Calculated properties

- Mg<sub>2</sub>ScPd<sub>2</sub> intermetallic (No. 164): DFT-r2SCAN atomic volume 19.5 Å³ per atom
- Hg<sub>6</sub>Cd<sub>2</sub>SeS<sub>3</sub>Te<sub>4</sub> (No. 6): DFT-r2SCAN atomic volume 31.0 Å³ per atom
- Na<sub>3</sub>WO<sub>3</sub>F<sub>3</sub> (No. 146): DFT (LDA) atomic volume 12.6 Å³ per atom
- orthorhombic Cu2HgSnTe4 (Fmm2, #42): PET-MAD-S 1.6 (machine-learned potential) atomic volume 30.4 Å³ per atom
- Pt<sub>4</sub>S<sub>2</sub>Se<sub>3</sub>Te<sub>3</sub> (No. 8): r2SCAN+D3(BJ) atomic volume 21.6 Å³ per atom
- zirconium tin selenide (ZrSn<sub>2</sub>Se<sub>6</sub>) (No. 162): r2SCAN+D3(BJ) atomic volume 26.6 Å³ per atom
- tetragonal BaCaO2 (P4/mmm): DFT-PBEsol atomic volume 17.6 Å³ per atom
- Li<sub>2</sub>CdSiTe<sub>4</sub> (No. 121): DFT-r2SCAN atomic volume 30.6 Å³ per atom
- CdHg3Se2S2 (Cmm2): mBEEF atomic volume 27.8 Å³ per atom
- Li3As (Immm): DFT-PBEsol atomic volume 14.0 Å³ per atom [expt.: Li3As (P63/mmc): volume 16.27 Å³/atom (diffraction)]
- AgLiCdSiS<sub>4</sub> (No. 82): optB86b-vdW atomic volume 21.2 Å³ per atom
- MgNb2S4 (Pnnm): DFT-r2SCAN atomic volume 18.1 Å³ per atom
- Ti3RhCo4Ir4 (P2/m): PET-OMat-S (machine-learned potential) atomic volume 13.2 Å³ per atom
- BaSr<sub>2</sub>Pb<sub>2</sub>Nb<sub>4</sub>O<sub>15</sub> (No. 156): MACE-MPA-0 (machine-learned potential) atomic volume 14.4 Å³ per atom
- Hf2TiPtS8 (P2/m): r2SCAN+D3(BJ) atomic volume 20.7 Å³ per atom
- Hf<sub>3</sub>PAs (No. 63): DFT-PBEsol atomic volume 19.0 Å³ per atom
- thallium copper titanium selenide (TlCuTiSe<sub>3</sub>) (No. 11): PET-OMAD-S (machine-learned potential) atomic volume 22.1 Å³ per atom
- zirconium zinc phosphide (Zr<sub>3</sub>ZnP) (No. 63): GAM (remark: doubtful: it relaxed to a cell whose proportions differ from the given one's by over 8%) atomic volume 20.0 Å³ per atom
- KLi2F3 (I4/mmm): DFT-HSE06 atomic volume 11.6 Å³ per atom
- VCl2I (Cmcm): r2SCAN+rVV10 atomic volume 28.2 Å³ per atom
- WMo<sub>2</sub>SSe<sub>5</sub> (No. 8): rev-vdW-DF2 atomic volume 20.1 Å³ per atom
- HgAl<sub>4</sub>Sb<sub>4</sub>Te (No. 8): DFT-PBEsol atomic volume 30.2 Å³ per atom
- zirconium ruthenium silicide (Zr<sub>2</sub>RuSi<sub>2</sub>) (No. 71): PET-OMAD-S (machine-learned potential) atomic volume 16.4 Å³ per atom
- Hf2ZrNi3Ga3 (Amm2): DFT-PBEsol atomic volume 15.0 Å³ per atom
- barium strontium indium phosphide (Ba<sub>2</sub>SrIn<sub>2</sub>P<sub>4</sub>) (No. 12): DFT-HSE06 atomic volume 28.2 Å³ per atom
- PdSi<sub>3</sub>P<sub>2</sub> (No. 1): HISS atomic volume 16.8 Å³ per atom
- monoclinic Cu4C4N4TeSeS2 (Cm, #8): DFT-HSE06 atomic volume 20.1 Å³ per atom
- sodium silver zirconium sulfide (NaAg<sub>3</sub>ZrS<sub>4</sub>) (No. 215): GAM atomic volume 27.5 Å³ per atom
- cobalt aluminum silicide (Co<sub>8</sub>Al<sub>3</sub>Si<sub>5</sub>) (No. 1): DFT-r2SCAN atomic volume 11.1 Å³ per atom
- vanadium chromium carbide (VCr<sub>2</sub>C<sub>2</sub>) (No. 36): DFT-r2SCAN atomic volume 9.2 Å³ per atom [expt.: VCr2C2 (Cmcm): volume 9.27 Å³/atom (diffraction)]
- AuAsO4 (I-4): vdW-DF3-opt2 atomic volume 13.7 Å³ per atom
- Ga3AlSe2S2 (Cm): PET-MAD-S 1.6+D3(BJ) (machine-learned potential) atomic volume 22.9 Å³ per atom